Calculated properties

Sc9AlIn2N12 (C2/m) | PET-OMat-S+D3(BJ) (machine-learned potential) | Voigt–Reuss–Hill shear modulus 137.4 GPa | VRH-averaged elastic modulus E 337.6 GPa | frequency of the highest optical mode at Γ in the computed cell 664.9 cm^-1 | energy of mixing ΔE_mix (reference states: Sc3InN4 and Sc3AlN4, both in space group R-3m) 11.28 meV per atom
monoclinic InSb2Ga6Al3P12 (C2) | PET-OMAD-S (machine-learned potential) | bulk modulus 63 GPa
orthorhombic Si3C2Ge (C222_1) | PET-OMAD-S (machine-learned potential) (remark: without LO-TO splitting) | highest phonon wavenumber at q = 0 (without LO–TO splitting) 731 cm^-1
β-AlGaO3(100) slab, t_film = 17.7 Å | HSE06@PBE | CBM depth below vacuum 3.43 eV
Hf2SnS3O3, nanosheet | PBE (remark: doubtful) | CBM depth below vacuum 4.63 eV
15R-zinc sulphide (R3m), neutral Zn vacancy (site 5 of 5), supercell size: 40 atoms | PBE | calculated largest gap near EF 2.229 eV | calculated gap between the highest occupied and lowest unoccupied levels 0.000 eV; vs expt.: undoped ZnS (zinc blende, F-43m): band gap 3.68 eV (direct, bulk)
CdHgBe2S4 (P3m1) | r2SCAN+D3(BJ)-ATM (remark: doubtful: it includes the strain energy of another functional's geometry) | E_f -0.76 eV per atom
rhombohedral ScGaAl2O6 (R3), neutral antisite Al on the Ga sublattice, 40-site supercell, all Δμ = 0 relative to the elemental phases | PBEsol | formation energy -2.85 eV
orthorhombic PtSi (Pnma) | LDA (VWN) | DOS near EF (about ±0.2 eV) 0.245 states/eV per atom
TiNb2Al9 (C2/m), neutral Al vacancy (site 2 of 5), 36-atom cell, from the pure elements | MACE-MPA-0 (machine-learned potential) | formation energy 2.13 eV
IrSn4 (Ccce) | PET-OMat-S (machine-learned potential) | mean atomic volume 23.7 A^3/atom; vs expt.: IrSn4 (I41/acd): volume 22.66 Å³/atom (diffraction)
Ga3Al2PAs4 (R3m) | PBE | bulk modulus 66 GPa
BeFeNiSi (F-43m), (110) surface, 5.7 Å film | PBE (remark: doubtful) | DOS near EF (about ±0.2 eV) 0.764 states/eV per atom
trigonal InGaSSe (P-3m1), nanosheet, 2 layers thick | PBE+D3(BJ) | average nearest-neighbor distance 2.513 Å | z_max − z_min of the atomic positions 13.11 Å | average layer spacing d_avg 7.863 Å
monoclinic GeSnO4 (P2_1/c) | MACE-MPA-0 (machine-learned potential) | mean atomic volume 11.1 A^3/atom
CsCdBr3 (P63/mmc), (10-10) surface, 13.2 Å film | r²SCAN | ionization energy 6.08 eV
potassium chloride, (110) thin film, approximately 9 Å thick, with Rb on the outermost K sites | PBE | ionization energy 5.61 eV
orthorhombic VNbS4(010) slab (Cmmm), t_film = 8.3 Å | vdW-DF-cx | DOS near EF (about ±0.2 eV) 0.673 states/eV per atom
trigonal Cs2LiGaH6 (P-3m1) | PBEsol | Voigt–Reuss–Hill shear modulus 14.69 GPa | VRH-averaged elastic modulus E 35.58 GPa | single-crystal elastic constant C11 41.39 GPa | single-crystal elastic constant C12 15.02 GPa | single-crystal elastic constant C13 1.36 GPa | single-crystal elastic constant C33 67.42 GPa
hcp ruthenium metal(0001) slab (P6_3/mmc), t_film = 10.7 Å | RPBE | calculated bandgap 0.00 eV; vs expt.: bulk Ru (hexagonal, P63/mmc): band gap 0 eV (a metal, no gap)
trigonal Hf2Si3C5 (P3m1), P substitutional on C (site 5 of 5), 1 in every 15 substituted | PBE (remark: doubtful: it includes the strain energy of another functional's geometry) | substitution energy 0.09 eV
orthorhombic Mg2Zn3O5 (Imm2) | PBEsol | mean atomic volume 11.9 A^3/atom
hexagonal rubidium manganese bromide(10-10) slab (P6_3/mmc), t_film = 19.8 Å | PBE | largest on-site spin moment 4.306 μ_B
cubic NiTi2 (Fm-3m), neutral Ni vacancy, supercell size: 24 atoms | PBEsol | DOS near EF (about ±0.4 eV) 1.611 states/eV per atom
rhombohedral SrPbTe2(11-20) slab (R-3m), t_film = 4.7 Å | PBE | calculated bandgap 2.17 eV
monoclinic Y2AgAuTi4O12 (Pm) | PBE | me* 6.22 m0
rhombohedral Sc4O3S3 (R32) | r²SCAN | mean atomic volume 15.9 A^3/atom
orthorhombic Mg6CuSb (Amm2) | LDA | DOS near EF (about ±0.4 eV) 0.352 states/eV per atom
tetragonal LaVO4 (I41/amd), N substituting for O, 12.5% N | LDA | calculated largest gap near EF 1.719 eV | calculated gap between the highest occupied and lowest unoccupied levels 0.000 eV; vs expt.: undoped LaVO4 (monoclinic monazite, P21/c): band gap 3.4 eV (powder, 300 K, diffuse reflectance)
orthorhombic vanadium(III) oxybromide (Pmmn), nanosheet, 2 layers thick | r2SCAN+rVV10 | CBM depth below vacuum 5.23 eV
rhombohedral HfZrSe4 (R-3m), neutral Se vacancy (next to 1 Hf, 3 Se and 3 Zr), supercell size: 24 atoms | PBEsol | DOS near EF (about ±0.4 eV) 0.356 states/eV per atom
trigonal Mg3Zn2CdO6 (P31m) | r²SCAN | mean atomic volume 12.5 A^3/atom